First-principles data

## monoclinic Hf$_6$C$_5$ (hafnium carbide) (space group C2/m), under biaxial strain of +1.6% in the (001) plane
GGA-PBEsol results
a: 5.750 Å
lattice parameter b: 9.939 Å
cell length c: 5.631 Å
calculated density: 12.42 g cm⁻³
nearest-neighbor distance averaged over all atoms: 2.247 Å
shortest Hf nearest-neighbour distance: 2.224 Å

## Mo$_3$Nb$_2$VS$_{12}$ (molybdenum niobium vanadium sulfide), two-dimensional structure, biaxially strained in plane by +1.5%
GFN1-xTB (tight binding) results
electronic density of states near the Fermi level (within about 0.2 eV): 0.871 states/eV per atom
E$_{strained}$ − E$_{unstrained}$: 3.933 meV atom⁻¹
average in-plane stress (tensile positive): 1.238 N/m

## orthorhombic lead zirconate titanate 50/50 (space group Pmm2), under biaxial strain of -2.4% in the (010) plane
GGA-PBE results
remark: doubtful
directional harmonic mean hole mass ⟨1/m$_h$*⟩⁻¹: 0.534 m_e

## monoclinic NaFeSn$_2$O$_6$ (sodium iron tin oxide) (space group C2/c), under biaxial strain of -1.6% in the (001) plane
optB88-vdW results
remark: not the ground state
highest spin moment of any atom: 4.023 Bohr magnetons

## SrRuO3 (space group I4/mcm)
LAK results
electronic density of states near the Fermi level (within about 0.4 eV): 0.286 states/eV per atom
degree of spin polarisation around E$_F$: -86.03 %
highest spin moment of any atom: 1.401 Bohr magnetons
experimental value: SrRuO3 (Pnma): ordered moment 1.4 μB (for Ru, neutron powder diffraction)

## cubic ordered Si$_{0.125}$Ge$_{0.875}$ (space group P-43m), biaxially strained by +1.6% in the (111) plane, cell otherwise fixed
GFN1-xTB (tight binding) results
min. optical phonon freq. at Γ (imag. as negative): 66.50 cm^-1

## orthorhombic intermetallic PtAuNiAl (space group Pmmm), at 9 GPa
DFT-LDA results
V/N: 13.1 A^3/atom

## Mg2SnSiN4 (space group I-4)
HSE06@PBE results
computed band gap E$_g$: 3.22 eV

## orthorhombic ordered NiGe$_{0.5}$Si$_{0.5}$ (space group Pmn2$_1$), uniaxial strain ε = +1.5% along [100]
GGA-PBE results
electronic density of states near the Fermi level (within about 0.2 eV): 0.275 states/eV per atom
E$_{strained}$ − E$_{unstrained}$: 0.963 meV atom⁻¹
longitudinal stress in uniaxial tension (+) or compression (−): 1.565 GPa

## rhombohedral MgGeTi2O6 (space group R3)
GLLB-SC results
directional harmonic mean hole mass ⟨1/m$_h$*⟩⁻¹: 3.381 m_e

## monoclinic gallium sesquiselenide, under biaxial strain of -0.5% in the (100) plane
GGA-PBE results
computed band gap E$_g$: 1.01 eV
experimental value: unstrained Ga2Se3 (β, Cc): band gap 1.98 eV (300 K, indirect, optical absorption)

## monoclinic ordered Ge$_{0.5}$Si$_{2.5}$N$_4$ (space group Pm), under biaxial strain of +2.25% in the (001) plane
GFN1-xTB (tight binding) results
E$_{strained}$ − E$_{unstrained}$: 11.34 meV atom⁻¹
average in-plane stress (σ$_{xx}$ + σ$_{yy}$)/2 (tensile > 0): 6.878 GPa